r2SCAN run on PbTh2O4F2 [Pmmn] finished: total magnetic moment per atom = 0.0 μB/atom
r2SCAN run on CdMg₂P₂ [P3̄m1, #164] finished: density = 3.70 g/cm³, formation energy with respect to competing phases = 44 meV/atom, cohesive energy = 2.81 eV per atom
r2SCAN+U run on MnNaO₂ [Cm, #8] finished: formation energy per atom = -2.0 eV per atom
r2SCAN run on Pd₂MgY [Fm3̄m, #225] finished: formation energy per atom = -0.8 eV per atom
r2SCAN+U run on MgCoO₅As [C2/c, #15] finished: total magnetic moment per atom = 0.0 μB/atom
r2SCAN run on Mn₂MgF₆ [C2/m, #12] finished: max. atomic moment = 4.23 μ_B, μ_0M_s = 0.52 T, magnetic energy difference ΔE = E_other − EFM (lowest-energy other order) = -16.4 meV per magnetic atom
the Bethe-Salpeter equation (on r2SCAN's bands) run on NbS₂Br₂ [P1̄, #2], gap: HSE06 finished: Bethe-Salpeter binding energy Eb of the first singlet exciton = 0.670 eV, ΔEST = 212.5 meV
PBE run on ScNaCs₂As₂ [Ibam, #72] finished: volume per atom = 34 Å³/atom
r2SCAN run on HgCs₂SiF₆ [Fm3̄m, #225] finished: calculated dE_g/d ln V = 0.87 eV, dE_g/dP = -39.5 meV per GPa, calculated derivative of the smallest direct bandgap with respect to ln V = 0.39 eV
PBE run on NbO [P6̄m2, #187] finished: B0 = 243 GPa
HSE06 run on YRb₃Cl₆ [P2₁/c, #14] finished: formation energy per atom = -2.3 eV per atom
a test of r2SCAN's magnetic order (no splitting calculated) run on MnCuTlS₂ [Cccm, #66] finished: average altermagnetic spin splitting (HSE06) = 0.000 eV
PBE run on NiTmSi [Pnma, #62] (remark: 4f levels left out) finished: calculated energy gap = 0.0 eV
r2SCAN run on GaTlRb₂Te₄ [C2/c, #15] finished: density = 4.87 g/cm³, formation energy with respect to competing phases = 12 meV/atom, cohesive energy = 2.70 eV per atom
r2SCAN run on CoFe₅P₂ [C2, #5] finished: max. atomic moment = 2.79 μ_B, μ_0M_s = 1.66 T, Fermi-level spin polarization magnitude = 47 %, magnetic energy difference ΔE = E_other − EFM (lowest-energy other order) = 30 meV per magnetic atom
r2SCAN run on VTeSe [P2₁/m, #11] (remark: the magnetic order is undecided) finished: max. atomic moment = 1.47 μ_B, μ_0M_s = 0.00 T, Fermi-level spin polarization magnitude = 0.0 %, magnetic energy difference ΔE = E_other − EFM (lowest-energy other order) = -2 meV per magnetic atom
r2SCAN run on W₃ZnN₆ [P6₃/mmc, #194] finished: formation energy per atom = -0.4 eV per atom
r2SCAN+rVV10 run on ErAgTe₂ [P3m1, #156] (remark: 4f levels left out) finished: calculated energy gap = 1.3 eV
r2SCAN+rVV10 run on MnN₂H₆I₂ [Pbam, #55] finished: total magnetic moment per atom = 0.0 μB/atom
r2SCAN run on Rh₅NiMg₂B₂ [P4/mbm, #127] finished: volume per atom = 12 Å³/atom
PBE run on Ga₃NbZr₃Tb [C2/m, #12] finished: volume per atom = 20 Å³/atom
r2SCAN+rVV10 run on PaCCl [P4/nmm, #129] finished: formation energy per atom = -1.3 eV per atom
HSE06 run on LaBa₂SbO₆ [R3̄, #148] finished: calculated lowest direct bandgap = 6.00 eV, density = 6.54 g/cm³, formation energy with respect to competing phases = -58 meV/atom
r2SCAN run on AuCu₄Sc [F4̄3m, #216] finished: calculated energy gap = 0.0 eV
r2SCAN run on GaGeTe [R-3m] finished: volume per atom = 29 Å³/atom
r2SCAN+rVV10 run on Zn₈Ir₄Sr₃ [I4/mmm, #139] finished: G-modulus = 29 GPa, modulus of elasticity in tension = 78 GPa
r2SCAN run on BaAg2P4 [Fddd] finished: volume per atom = 24 Å³/atom
r2SCAN+rVV10 run on Bi₄NiLa₂ [P4̄m2, #115] finished: total magnetic moment per atom = 0.0 μB/atom
HSE06 run on BiB2O3F3 [Cm] finished: volume per atom = 11 Å³/atom
HSE06 run on GaKH₂ [Cmcm, #63] finished: calculated energy gap = 1.8 eV
r2SCAN+rVV10 run on Ta₂S [P3̄m1, #164] finished: volume per atom = 19 Å³/atom; vs experiment: Ta2S (Pbcm): volume = 17.35 Å³/atom (diffraction)
r2SCAN run on Mn₃CdS₄ [Cmmm, #65] finished: energy lowering from the trial's own spin structure to the most stable one found, whether collinear or non-collinear = 8.6 meV per magnetic atom, energy lowering due to spin noncollinearity with the structure frozen = 0.0 meV per magnetic atom, energy lowering from the most stable collinear to a non-collinear spin structure = 0.0 meV per magnetic atom, energy gain of noncoplanar order over the lowest coplanar or collinear state = 0.0 meV per magnetic atom, energy of the FM state above the lowest magnetic order (collinear or noncollinear) = 75 meV per magnetic atom, net magnetization after relaxing the spin orientations = 0.00 T